- BaPb3Te4 (space group Cmmm, #65): r2SCAN+rVV10 bulk modulus K 41 GPa
- TlY(BO3)2 (space group R-3, #148): the study of doping limits (r2SCAN, against HSE06's band edges) n-type doping limit (E_CBM − E_F) 0.79 eV
- Sr3Bi2Se6 (space group Cmcm): DFT (r2SCAN) G 17 GPa, E 47 GPa
- NaCl-type ThGe (1 0 0) surface: DFT (r2SCAN) work function Φ 3.90 eV
- Ca2V2O7 (space group C2/m): hybrid DFT (HSE06) enthalpy of formation -2.88 eV/atom; vs measured: Ca2V2O7 (P-1): formation enthalpy = -3083 kJ/mol (298 K, Kubaschewski's thermochemical tables)
- Cs16Cu16PoSe15 (space group Fmm2, #42): HSEsol calculated band gap with SOC 2.27 eV, volumetric mass density 4.75 g/cm^3, energy above the lowest-energy combination of other phases 35 meV per atom
- CeNi2Cu2Al (1 1 0) surface (space group Cmmm, #65), slab: large: RPBE E_ads(C) from RPBE 1.99 eV, E_ads(O) from RPBE -2.29 eV, RPBE adsorption energy difference E_ads(C) − E_ads(O) 4.279 eV
- Sb4Te3Se3 (space group R3m): hybrid DFT (HSE06) calculated smallest direct band-gap energy E_g,dir 0.25 eV
- FeCo6Al5 (1 1 0) surface (space group Cmmm, #65): RPBE E_surf 2.27 J m-2
- HfTi3C4 (space group Pm-3m, #221): DFT (r2SCAN) bulk modulus K 253 GPa
- Gd5Y3O12 (space group I212121, #24): r2SCAN+rVV10 (remark: the magnetic order is undecided) net magnetic moment μ 0.35 Bohr magnetons per atom
- Zr4TiSiSb2 (space group I4/mcm): DFT (r2SCAN) volumetric mass density 7.03 g/cm^3, energy above the lowest-energy combination of other phases -25 meV per atom, cohesion energy 5.52 eV/atom, density of states at the Fermi energy 0.68 per eV per atom
- Ba4LaO5 (space group I4), neutral O vacancy: r2SCAN+rVV10 change in net magnetic moment per vacancy 0.00 Bohr magnetons
- ThTi2O6 (space group C2/c), (111) surface: the study of adsorption in HSE06+D4 (starting from r2SCAN's structures) OH adsorption energy (HSE06+D4) 1.764 eV
- 2H-MoS2 (space group P63/mmc): r2SCAN+rVV10 hydrogenic donor ionization energy E_D 72.2 meV, orbit radius of a donor electron in the hydrogenic model 9.1 Å, total (electronic + ionic) dielectric constant ε_0 for screening of a point charge 11.1
- Li2Sm2Zn15 (0001) surface (space group R-3m, #166): PET-MAD adsorption energy of intact N2 from a machine-learned potential, with geometries optimized by the same potential -0.45 eV
- WSb2O6 (space group P-1, #2): hybrid DFT (HSE06) calculated smallest direct band-gap energy E_g,dir 2.46 eV, calculated band gap with SOC 2.44 eV; vs measured: WSb2O6 (P-1): band gap = 2.42 eV (nanostructure, UV-vis absorption edge of a suspension)
- stannite-type Cu2ZnGeSe4 (0 0 1) surface: DFT (r2SCAN) E_surf 0.38 J m-2
- In4SbAs3 (space group P-43m, #215), H(i): r2SCAN+rVV10, against HSE06's band edges defect formation energy of interstitial hydrogen in the +1 charge state for E_F at the top of the valence band 1.24 eV
- Ag24TeS7F8 (space group R3, #146): DFT (r2SCAN) enthalpy of formation -0.56 eV/atom
- MoSb2O6 (space group P-1, #2): hybrid DFT (HSE06) calculated smallest direct band-gap energy E_g,dir 2.40 eV, calculated band gap with SOC 2.40 eV
- Ba6IrO2 (space group C2/m): DFT (r2SCAN) enthalpy of formation -1.26 eV/atom
- TcFe3Ga2 (space group Cmmm): DFT (r2SCAN) volumetric mass density 8.55 g/cm^3, energy above the lowest-energy combination of other phases 136 meV per atom, cohesion energy 4.36 eV/atom, density of states at the Fermi energy 0.37 per eV per atom
- Ti5MoN6 (space group C2/m, #12), compare: mixture: LDA against the same mixture relaxed again energy above the competing phase assemblage in the local-density approximation 25 meV per atom
- CaI2 (space group P-3m1, #164): r2SCAN+U, scaled to measurement Mn²⁺ luminescence energy from r2SCAN+U 1.96 eV
- LaZrSbO6 (space group P312, #149): DFT (r2SCAN) enthalpy of formation -2.92 eV/atom
- Ba3Mo2O9 (space group Cm): hybrid DFT (HSE06) calculated smallest direct band-gap energy E_g,dir 3.79 eV, calculated band gap with SOC 3.79 eV, volumetric mass density 6.07 g/cm^3, energy above the lowest-energy combination of other phases 33 meV per atom
- Hf2Ti3Ge4 (space group Pnma, #62): r2SCAN+rVV10 mean atomic volume 16.6 A^3/atom
- double perovskite Sr2CaWO6 (space group P21/c, #14): a search for surface states (r2SCAN) (remark: may differ on a face or cut of like energy) calculated in-gap extent of unoccupied surface states below the bulk CBM 0.00 eV, calculated band gap narrowing due to occupied surface states 0.64 eV, calculated total in-gap energy width of surface states 0.64 eV
- Gd2CoSi2 (space group C2/m, #12): DFT (r2SCAN) enthalpy of formation -0.72 eV/atom
- Mn2VO5 (1 0 -1) surface (space group C2/c, #15): r2SCAN+U ΔE_ads(H2O) at a metal/metalloid cation site -1.16 eV, ΔE_ads(NH3) at a metal/metalloid cation site -1.28 eV, E_ads(H2O) − E_ads(NH3) on a metal or metalloid ion 0.12 eV
- Zr3Ni3Sb4 (1 1 0) surface (space group I-43d, #220): RPBE (remark: relaxed again to a volume 11% larger than its try's) E_ads(C) from RPBE 2.18 eV